Calculated properties

We ran PBEsol+D3 on zinc-blende GaAs (No. 216) (-1% biaxial strain in the (110) plane) and found that its calculated band gap is 0.61 eV. As measured, unstrained GaAs (cubic, F-43m) has a band gap of 1.4 eV (298 K).
When ordered CdS$_{0.2}$Te$_{0.8}$ (No. 160) (+1.6% uniaxial strain along [1-100]) is calculated with CHGNet 0.3.0 (machine-learned potential) (remark: without LO-TO splitting), the top optical phonon is 194 cm-1.
We ran PET-OMat-S (machine-learned potential) on NiAu2 (I4/mmm) and found that its volume is 15.5 Å³/atom.
We ran HSE06 on wolframite-type ZnWO$_{4}$ (-2% uniaxial strain along [010]) and found that its volume is 10.9 Å³/atom. When unstrained ZnWO4 (P2/c) is measured, the volume is 11.03 Å³/atom (diffraction).
We ran PBEsol on BeZn$_{2}$SeTe$_{2}$ (No. 156) and found that its energy of formation is -0.46 eV/atom.
When Mo$_{6}$CoCu (No. 200) is calculated with BLYP, the net moment is 0.08 μB/atom.
When ordered YNiGe$_{0.5}$Si$_{0.5}$ (No. 187) is calculated with PBEsol, the resistivity times mean free path, ρλ (in the basal plane) is 14.08 10⁻¹⁶ Ω m², the resistivity times mean free path, ρλ (along c) is 6.656 10⁻¹⁶ Ω m², the Poisson's ratio (Hill average) is 0.311, the longitudinal speed of sound in a polycrystal is 5.091 km/s, the transverse speed of sound in a polycrystal is 2.669 km/s and the elastic Debye temperature is 342.2 K.
We ran PBEsol on CdZn4S4Te (R3m) and found that its volume is 21.9 Å³/atom.
We ran PET-OMat-S (machine-learned potential) on RhAg4 (I4/m) (+2.4% uniaxial strain along [001]) and found that its volume is 17.0 Å³/atom.
We ran LDA on Ge$_{4}$SiC$_{3}$ (No. 156) and found that its density of states within about 0.2 eV of the Fermi level is 0.174 states/eV per atom.
When Cu$_{5}$In (No. 189) is calculated with HSE06, the volume is 13.5 Å³/atom.
When Zn4SSe3 (I-42m) (+2% uniaxial strain along [001]) is calculated with r2SCAN+rVV10+SOC, the energy relative to the unstrained cell is 1.437 meV/atom and the uniaxial stress, positive in tension is 1.091 GPa.